{"compound": "Sn3O4", "space_group": "P21/c", "system": "-1.5% biaxial strain in the (100) plane", "method": "r²SCAN+rVV10", "cell volume per atom [Å^3/atom]": 16}
{"compound": "Ni2AuSn4", "space_group": "R-3m", "system": "+1.2% biaxial strain in the (11-20) plane", "method": "r2SCAN", "cell volume per atom [Å^3/atom]": 20}
{"compound": "WY6O12", "space_group": "R-3", "lab value": "volume 13.45 Å³/atom (diffraction)", "method": "r2SCAN", "cell volume per atom [Å^3/atom]": 14}
{"compound": "AgNaC2", "space_group": "P42/mmc", "method": "PET-OMAD-S (machine-learned potential)", "cell volume per atom [Å^3/atom]": 21}
{"compound": "Cu5Co6Ga", "space_group": "Cmmm", "method": "MACE-MPA-0 (machine-learned potential)", "cell volume per atom [Å^3/atom]": 12}
{"compound": "In6AlSb7", "space_group": "R3", "method": "vdW-DF3-opt1", "cell volume per atom [Å^3/atom]": 34}
{"compound": "NbKS2", "space_group": "P-6m2", "lab value": "NbKS2 (P63/mmc): volume 19.65 Å³/atom (diffraction)", "method": "r2SCAN", "cell volume per atom [Å^3/atom]": 20}
{"compound": "Ca2Sn4BiSb3", "space_group": "Pm", "system": "at 8 GPa", "method": "SevenNet-l3i5 (machine-learned potential)", "cell volume per atom [Å^3/atom]": 25}
{"compound": "HfTiMoPd", "space_group": "P4mm", "system": "+3.6% biaxial strain in the (001) plane", "method": "SCAN", "cell volume per atom [Å^3/atom]": 17}
{"compound": "Sn2CuZnO6", "space_group": "R3", "method": "PBEsol", "cell volume per atom [Å^3/atom]": 11}
{"compound": "Au2PtSc3", "space_group": "P4/mmm", "method": "MACE-MPA-0 (machine-learned potential)", "cell volume per atom [Å^3/atom]": 19}
{"compound": "Y3TaS7", "space_group": "Cmcm", "method": "PBEsol", "cell volume per atom [Å^3/atom]": 22}
{"compound": "FeCo2Ga", "space_group": "Fm-3m", "lab value": "volume 11.80 Å³/atom (diffraction)", "method": "PBEsol", "cell volume per atom [Å^3/atom]": 11}
{"compound": "ordered In0.8Al0.2P0.8Sb0.2", "space_group": "Imm2", "system": "+3% biaxial strain in the (001) plane", "method": "BLYP", "cell volume per atom [Å^3/atom]": 29}
{"compound": "PbPd6Sb", "space_group": "Cm", "method": "MACE-MPA-0 (machine-learned potential)", "cell volume per atom [Å^3/atom]": 17}
{"compound": "FeV3Hf2", "space_group": "R-3m", "method": "SCAN", "cell volume per atom [Å^3/atom]": 15}